* TiAl₂Si (I4̄m2): r2SCAN, from the elastic constants polycrystalline P-wave velocity VP 8.47 km s⁻¹, transverse elastic wave velocity vt of the polycrystalline material 5.29 km s⁻¹, ΘD (elastic) 707 K
* Lu₁₇Al₆MoO₃₆ (P1): r2SCAN, from the elastic constants polycrystalline P-wave velocity VP 5.75 km s⁻¹, transverse elastic wave velocity vt of the polycrystalline material 3.04 km s⁻¹, ΘD (elastic) 436 K
* Rb₂Al₂Sb₃ (C2/m): r2SCAN+rVV10, from the elastic constants polycrystalline P-wave velocity VP 3.22 km s⁻¹, transverse elastic wave velocity vt of the polycrystalline material 1.75 km s⁻¹, ΘD (elastic) 177 K
* Bi3Se2S2 (C2/m): r2SCAN+rVV10, from the elastic constants polycrystalline P-wave velocity VP 2.64 km s⁻¹, transverse elastic wave velocity vt of the polycrystalline material 1.03 km s⁻¹, ΘD (elastic) 108 K
* YTi₇Nb₈C₁₆ (P1̄): r2SCAN, from the elastic constants polycrystalline P-wave velocity VP 9.18 km s⁻¹, transverse elastic wave velocity vt of the polycrystalline material 5.59 km s⁻¹, ΘD (elastic) 826 K
* BaZrTe₃ (Pnma): r2SCAN+rVV10, from the elastic constants polycrystalline P-wave velocity VP 3.32 km s⁻¹, transverse elastic wave velocity vt of the polycrystalline material 1.88 km s⁻¹, ΘD (elastic) 191 K
* BaMn₂O₄ (P2₁/m): r2SCAN+rVV10, from the elastic constants polycrystalline P-wave velocity VP 5.42 km s⁻¹, transverse elastic wave velocity vt of the polycrystalline material 2.76 km s⁻¹, ΘD (elastic) 373 K
* Cs₂HgGeTe₄ (I4̄2m): r2SCAN+rVV10, from the elastic constants polycrystalline P-wave velocity VP 2.35 km s⁻¹, transverse elastic wave velocity vt of the polycrystalline material 1.27 km s⁻¹, ΘD (elastic) 123 K
* CaMg2Bi2 (P-3m1): r2SCAN+rVV10, from the elastic constants polycrystalline P-wave velocity VP 3.65 km s⁻¹, transverse elastic wave velocity vt of the polycrystalline material 2.18 km s⁻¹, ΘD (elastic) 232 K
* tungsten tetraboride (P6₃/mmc): r2SCAN+rVV10, from the elastic constants polycrystalline P-wave velocity VP 8.21 km s⁻¹, transverse elastic wave velocity vt of the polycrystalline material 5.04 km s⁻¹, ΘD (elastic) 810 K
* PbMg₂₆Se₂₇ (Fm3̄m): r2SCAN, from the elastic constants polycrystalline P-wave velocity VP 5.33 km s⁻¹, transverse elastic wave velocity vt of the polycrystalline material 3.18 km s⁻¹, ΘD (elastic) 381 K
* Mo₁₆Ni₃₁Sn (Fmm2): r2SCAN, from the elastic constants polycrystalline P-wave velocity VP 6.19 km s⁻¹, transverse elastic wave velocity vt of the polycrystalline material 3.11 km s⁻¹, ΘD (elastic) 443 K
* Sc₃Cu₄Si₄ (Immm): r2SCAN+rVV10, from the elastic constants polycrystalline P-wave velocity VP 7.04 km s⁻¹, transverse elastic wave velocity vt of the polycrystalline material 4.23 km s⁻¹, ΘD (elastic) 566 K
* Ba₂CrMoO₆ (Fm3̄m): r2SCAN, from the elastic constants polycrystalline P-wave velocity VP 6.76 km s⁻¹, transverse elastic wave velocity vt of the polycrystalline material 3.87 km s⁻¹, ΘD (elastic) 547 K
* GaRhF6 (R-3): r2SCAN, from the elastic constants polycrystalline P-wave velocity VP 4.66 km s⁻¹, transverse elastic wave velocity vt of the polycrystalline material 2.90 km s⁻¹, ΘD (elastic) 396 K
* A15 Nb₃Sb: r2SCAN, from the elastic constants polycrystalline P-wave velocity VP 5.73 km s⁻¹, transverse elastic wave velocity vt of the polycrystalline material 3.10 km s⁻¹, ΘD (elastic) 389 K; vs experiment: Debye temperature = 345 K (by calorimetry)
* La3AlO6 (Cmc21): r2SCAN, from the elastic constants polycrystalline P-wave velocity VP 5.75 km s⁻¹, transverse elastic wave velocity vt of the polycrystalline material 2.92 km s⁻¹, ΘD (elastic) 389 K
* Sr₂₃CuSn₄O₃₂ (P2/m): r2SCAN, from the elastic constants polycrystalline P-wave velocity VP 5.64 km s⁻¹, transverse elastic wave velocity vt of the polycrystalline material 3.19 km s⁻¹, ΘD (elastic) 409 K
* BaSn₃ (P6₃/mmc): r2SCAN+rVV10, from the elastic constants polycrystalline P-wave velocity VP 2.98 km s⁻¹, transverse elastic wave velocity vt of the polycrystalline material 1.60 km s⁻¹, ΘD (elastic) 168 K
* zinc-blende GaP (F-43m): r2SCAN, from the elastic constants polycrystalline P-wave velocity VP 6.32 km s⁻¹, transverse elastic wave velocity vt of the polycrystalline material 3.75 km s⁻¹, ΘD (elastic) 450 K; vs experiment: longitudinal speed of sound = 6.32 km/s (298 K), transverse speed of sound = 3.75 km/s, Debye temperature = 435 K
* rock salt yttrium bismuthide (Fm3̄m): r2SCAN+rVV10, from the elastic constants polycrystalline P-wave velocity VP 3.73 km s⁻¹, transverse elastic wave velocity vt of the polycrystalline material 2.17 km s⁻¹, ΘD (elastic) 223 K
* Pb₇BeTi₈O₂₄ (Pm): r2SCAN, from the elastic constants polycrystalline P-wave velocity VP 4.27 km s⁻¹, transverse elastic wave velocity vt of the polycrystalline material 2.48 km s⁻¹, ΘD (elastic) 326 K
* In₆Se₇ (P2₁/m): r2SCAN+rVV10, from the elastic constants polycrystalline P-wave velocity VP 3.39 km s⁻¹, transverse elastic wave velocity vt of the polycrystalline material 1.87 km s⁻¹, ΘD (elastic) 209 K
* LiRu₂B₂ (P4/mbm): r2SCAN, from the elastic constants polycrystalline P-wave velocity VP 7.40 km s⁻¹, transverse elastic wave velocity vt of the polycrystalline material 4.20 km s⁻¹, ΘD (elastic) 648 K
* Mn₁₆O₃₁F (Fmm2): r2SCAN+U, from the elastic constants polycrystalline P-wave velocity VP 8.70 km s⁻¹, transverse elastic wave velocity vt of the polycrystalline material 4.75 km s⁻¹, ΘD (elastic) 733 K
* Sc₅S₇ (C2/m): r2SCAN+rVV10, from the elastic constants polycrystalline P-wave velocity VP 6.99 km s⁻¹, transverse elastic wave velocity vt of the polycrystalline material 3.89 km s⁻¹, ΘD (elastic) 480 K
* ordered MgSnSb₁.₈₇₅P₀.₁₂₅ (C2): r2SCAN, from the elastic constants polycrystalline P-wave velocity VP 3.81 km s⁻¹, transverse elastic wave velocity vt of the polycrystalline material 2.03 km s⁻¹, ΘD (elastic) 207 K